First-principles data

DFT-r2SCAN predicts that SrGa2Al4 (space group Cmmm) has a width of the energy range where the principal components of Re ε differ in sign of 0.00 eV and an average imaginary part of the interband relative permittivity (800–2500 nm) of 38.

DFT-r2SCAN predicts that NiCa₂Si₂ (space group C2/m, No. 12) has a stiffness coefficient c44 of 46.3 GPa, a stiffness coefficient c55 of 39.4 GPa, a stiffness coefficient c66 of 33.7 GPa, a stiffness coefficient c15 of -10.5 GPa, a stiffness coefficient c25 of -5.5 GPa and a stiffness coefficient c35 of -21.3 GPa.

DFT-r2SCAN predicts that AgCuPt₂ (space group R3̄m, No. 166) has an EFG tensor eigenvalue Vzz for Cu of -2.74 ×10²¹ V/m², a Cu quadrupolar asymmetry parameter ηQ of 0.00, a Cu quadrupolar coupling magnitude of 14.6 MHz, a highest Cu NQR frequency of 7.29 MHz, an EFG tensor eigenvalue Vzz for Ag of -4.45 ×10²¹ V/m² and an Ag quadrupolar asymmetry parameter ηQ of 0.00.

r²SCAN+U shifted to the HSE06 gap gives Ti₃GeO₇ (space group P2₁/m, No. 11) a refractive index at 589 nm normal to the ab plane of 2.39, a RI at 589 nm (along a) of 2.45 and an index of refraction for b-polarized light (589 nm) of 2.46.

r²SCAN+rVV10 predicts that Cs₄OBr₂ (space group I4/mmm, No. 139) has a mean atomic volume of 41.5 A^3/atom.

DFT-r2SCAN predicts that RhScNd₂O₆ (space group P2₁/c, No. 14) has a mean atomic volume of 12.5 A^3/atom.

DFT-r2SCAN gives Al₃ZnPd (space group Cmce, No. 64) a ρ × λ (worst axis) of 19.5 ×10⁻¹⁶ Ω m².

DFT-r2SCAN gives CaNiCuP2 (space group I-4m2) (remark: metallic, and in good metals electrons carry most of the heat) an electronic contribution to the thermal conductivity at room temperature (Wiedemann–Franz law) of 54 W/(m·K), a B/G of 1.57, a vl of 6.50 km/s, a speed of sound (transverse waves) of 3.81 km/s, a vm of 4.23 km/s, a Debye temperature TD of 515 K and a minimum lattice thermal conductivity of 1.3 W/(m·K).

DFT-r2SCAN gives HfVSn (space group P4/nmm) a logarithmic derivative of the magnetic moment with respect to volume of 2.76 and a bulk modulus (K) of 115 GPa.

DFT-r2SCAN predicts that Rh₃B (space group Cmcm, No. 63) has a magnetic moment of 0.31 μB/atom.

DFT-r2SCAN predicts that MgPd3Zn3 (space group R-3m) has a minimum palladium–zinc bond distance d_min of 2.58 Å and a minimum magnesium–palladium bond distance d_min of 2.63 Å.

DFT-r2SCAN gives NaPt(SO4)2 (space group C2/m) a largest sphere-integrated spin magnetic moment of 0.54 Bohr magnetons.

In experiments on C2H3MnN9O (P21/c), the volume is 10.28 Å³/atom (293 K, diffraction). r²SCAN+rVV10 predicts that C₂H₃MnN₉O (space group P2₁/c, No. 14) has a mean atomic volume of 9.7 A^3/atom.

DFT-r2SCAN gives NiScSi₃ (space group Cmmm, No. 65) an ε2^inter(0.5 eV) of 35, an ε2^inter(0.75 eV) of 23, an ε2^inter(1 eV) of 18, an ε2^inter(1.25 eV) of 20, an ε2^inter(1.5 eV) of 20 and an ε2^inter(2 eV) of 21.

DFT-r2SCAN predicts that MgAg4Sn (space group C2/m) has a density of states at the Fermi energy including spin-orbit interaction of 0.25 per eV per atom.

DFT-HSE06 gives BiGaSr₂P (space group P2₁/m, No. 11) a calculated Eg (with SOC) of 0.00 eV.

r²SCAN+rVV10 predicts that MgH₄S₂I₂ (space group Cmm2, No. 35) has a calculated band gap of 4.24 eV.

DFT-r2SCAN predicts that IrNiMn₂ (space group I4̄m2, No. 119) has an occupation n_3d per Mn atom of 5.6, a Mn 3d-band center vs. EF (occupied states) of -3.08 eV, an occupation n_3d per Ni atom of 8.8, a Ni 3d-band center vs. EF (occupied states) of -1.98 eV, an occupation n_5d per Ir atom of 8.2 and an Ir 5d-band center vs. EF (occupied states) of -3.23 eV.

DFT-r2SCAN predicts that CuPtPSe2 (space group Cmc21) has a reflectance at a wavelength of 450 nm of 42 %, a reflectance at a wavelength of 550 nm of 48 %, a reflectance at a wavelength of 633 nm of 47 % and a reflectance at a wavelength of 650 nm of 47 %.

DFT-HSE06 predicts that HgBaSbF (space group P4/nmm, No. 129) has a calculated Eg (with SOC) of 0.00 eV.

DFT-r2SCAN gives Ba₂NF (space group P3̄m1, No. 164) a mh (∥ ab) of 3.1 mₑ and a hole effective mass along the c axis of 4.0 mₑ.

r²SCAN+rVV10 predicts that NaSrInAs2 (space group C2/m) has a me* of 0.12 mₑ.

DFT-r2SCAN predicts that AlGa₄Zn₇ (space group P3̄m1, No. 164) has a width of the energy range where the principal components of Re ε differ in sign of 0.00 eV and an average imaginary part of the interband relative permittivity (800–2500 nm) of 60.

DFT-r2SCAN predicts that Cu3S2 (space group P-421m) has a stiffness coefficient c11 of 153 GPa, a stiffness coefficient c12 of 67.4 GPa, a stiffness coefficient c13 of 83.5 GPa, a stiffness coefficient c33 of 135 GPa, a stiffness coefficient c44 of 31.3 GPa and a stiffness coefficient c66 of 25.8 GPa.